stannite-type Cu<sub>2</sub>CdGeTe<sub>4</sub>, -1.2% biaxial strain in the (001) plane by B3LYP → calculated smallest direct gap 0.934 eV
magnesium iridium oxide (Mg<sub>3</sub>IrO<sub>6</sub>) (R-3) by OFR2 → power reflection coefficient at 589 nm 31.80 %, refractive index at 589 nm 1.461, 589 nm extinction coefficient 1.585, refractive index at 193 nm 1.915, 193 nm extinction coefficient 1.338
tantalum niobium oxide (TaNbO<sub>4</sub>) (Pmn2<sub>1</sub>) by WC → density of states within about 0.4 eV of the Fermi energy 0.440 states/eV per atom
Al<sub>2</sub>B<sub>6</sub>N<sub>5</sub>P<sub>3</sub> (P3m1), -1% uniaxial strain along [1-100] by r2SCAN0 → calculated smallest direct gap 2.627 eV, median of the optical transition energies 9.383 eV
silver copper gallium telluride (AgCu<sub>2</sub>GaTe<sub>4</sub>) (Amm2) by HSE06 hybrid DFT → density of states within about 0.4 eV of the Fermi energy 0.365 states/eV per atom
cesium potassium thallium chloride (CsK<sub>2</sub>TlCl<sub>4</sub>) (P2/m), +1.5% biaxial strain in the (010) plane, other dimensions held by r2SCAN meta-GGA → calculated E<sub>g</sub> 4.50 eV
Cr-Rh compound Cr<sub>3</sub>Rh<sub>4</sub> (I4/mmm), -1.5% biaxial strain in the (001) plane by r2SCAN meta-GGA → lattice parameter along the a axis 2.599 Å, c-axis lattice parameter 26.14 Å, calculated density 10.68 g/cm³, mean NN distance 2.544 Å, minimum distance from Rh to its nearest neighbors 2.543 Å, distance from Rh to its farthest first-shell neighbor 2.790 Å
B<sub>4</sub>NP<sub>2</sub>As (Pmm2) by r2SCAN+D3(BJ) (remark: doubtful: the gap is so narrow that the bands may be crossed or inverted) → calculated E<sub>g</sub> 0.12 eV
Hf<sub>2</sub>SnGeO<sub>8</sub> (I-4m2), +2.25% shear strain between [110] and [001] by r2SCAN meta-GGA → mean NN distance 1.882 Å, minimum distance from Ge to its nearest neighbors 1.754 Å, distance from Ge to its farthest first-shell neighbor 1.764 Å
C<sub>7</sub>H<sub>10</sub>N<sub>2</sub>O<sub>2</sub> (P-1), at 6 GPa by r2SCAN+D3(BJ) (remark: without LO-TO splitting) → highest-frequency Γ mode without LO–TO splitting 3285 1/cm
C<sub>8</sub>H<sub>18</sub>N<sub>2</sub>Te<sub>4</sub> (C2/m), at 0.5 GPa by revTPSS → directionally averaged hole effective mass (harmonic mean) 2.257 m0
strontium molybdenum oxide (SrMoO<sub>3</sub>) (Imma), +1.5% uniaxial strain along [001], other dimensions held by PBEsol+DMFT → largest persistent d-electron local moment in the paramagnet 0.484 μ_B, largest instantaneous d-shell moment m<sub>inst</sub> 1.762 μ_B, quasiparticle mass enhancement 1.498
Zr-Ti-Co compound ZrTiCo<sub>2</sub> (Fm-3m), -2.4% biaxial strain in the (111) plane, other dimensions held by N12 → magnetization M 0.13 μB per atom
yttrium scandium gallium nitride (YSc<sub>2</sub>Ga<sub>3</sub>N<sub>6</sub>) (Cm), on the lattice of YSc2In3N6 by DFT (PBEsol) (remark: doubtful: a control may not isolate what it is meant to, or may not be quite as described) → electron effective mass m* 0.20 m0
W-Ir compound WIr<sub>5</sub> (Amm2), -2.4% biaxial strain in the (100) plane by OFR2 → density of states within about 0.2 eV of the Fermi energy 0.813 states/eV per atom
Ba₂BiHfO₆ (P2₁/c), fixed Sr₂HfBiO₆ cell by r2SCAN meta-GGA → calculated E<sub>g</sub> 0.00 eV
lanthanum lithium aluminum germanide (La<sub>2</sub>Li<sub>3</sub>AlGe<sub>4</sub>) (P-4m2) by r2SCAN meta-GGA → volume per atom 19.4 Å3/atom
U-Re-Os-Al compound U<sub>4</sub>ReOsAl<sub>6</sub> (P-3m1), +3% uniaxial strain along [0001] by PET-OMat-S (machine-learned potential) → ΔE vs. the undeformed cell 8.246 meV per atom, axial stress under uniaxial loading (tensile positive) 4.902 GPa
CaAgPb2 (P4/nmm) by HSE06 hybrid DFT → volume per atom 27.0 Å3/atom
LaCdGeI (R-3m), on the lattice of LaZnGeI by optB88-vdW → calculated E<sub>g</sub> 0.45 eV
nickel telluride (Ni<sub>5</sub>Te<sub>8</sub>) (C2/m) by DFT-LDA → density of states within about 0.4 eV of the Fermi energy 0.593 states/eV per atom
PtTiGeSi (P4mm) by PET-OMat-S (machine-learned potential) → elastic constant C<sub>44</sub> 64.94 GPa, Poisson's ratio (Hill) 0.402
WSe<sub>3</sub>O<sub>12</sub> (C2), +2% uniaxial strain along [001] by HSE06 hybrid DFT → calculated smallest direct gap 1.521 eV, ΔE vs. the undeformed cell 2.878 meV per atom, axial stress under uniaxial loading (tensile positive) 5.184 GPa
C14H26NiO6 (P-1) by rVV10 → magnetization M 0.04 μB per atom
hafnium zirconium chromium nitride (Hf<sub>2</sub>Zr<sub>2</sub>CrN<sub>5</sub>) (Immm), spins ferromagnetic by DFT (PBEsol) → polycrystalline longitudinal sound velocity 6.910 km/s, isotropic aggregate V<sub>S</sub> 3.982 km/s, θ<sub>D</sub> from elastic constants 590.1 K
Ir-Cu-Ni compound Ir<sub>4</sub>CuNi<sub>3</sub> (Amm2) by DFT (PBEsol) → calculated E<sub>g</sub> 0.00 eV
La-Au-Li compound LaAu<sub>2</sub>Li<sub>2</sub> (I4/mmm), +1.6% biaxial strain in the (001) plane by r2SCAN meta-GGA → density of states within about 0.2 eV of the Fermi energy 0.453 states/eV per atom, ΔE vs. the undeformed cell 3.084 meV per atom, mean biaxial stress (tension positive) 1.443 GPa
Al<sub>7</sub>P<sub>4</sub>Sb<sub>3</sub> (R3) by SG4 → electron effective mass m* 0.30 m0
fcc Ni, +1% biaxial strain in the (110) plane by OFR2 → density of states within about 0.2 eV of the Fermi energy 1.494 states/eV per atom, mean magnitude of the group velocity on the Fermi surface 3.009 10⁵ m/s, spin polarisation in the vicinity of the Fermi level -78.26 %, maximum spin magnetic moment on a single atom 0.683 μ_B, ΔE vs. the undeformed cell 2.584 meV per atom, mean biaxial stress (tension positive) 4.234 GPa; vs lab value: unstrained Ni (Fm-3m): ordered moment 0.6 μB (for Ni, reduced to saturation at 0 K)
Mg<sub>2</sub>SnSiN<sub>4</sub> (I-4), +2% uniaxial strain along [001], other dimensions held by HSE06@PBE → calculated E<sub>g</sub> 3.27 eV
Mn-Fe-Ni compound Mn<sub>5</sub>Fe<sub>4</sub>Ni (P4/mmm) by optPBE-vdW → magnetization M 1.69 μB per atom
theta-Al<sub>2</sub>O<sub>3</sub> by r2SCAN meta-GGA → volume per atom 9.4 Å3/atom; vs lab value: volume 9.37 Å³/atom (diffraction)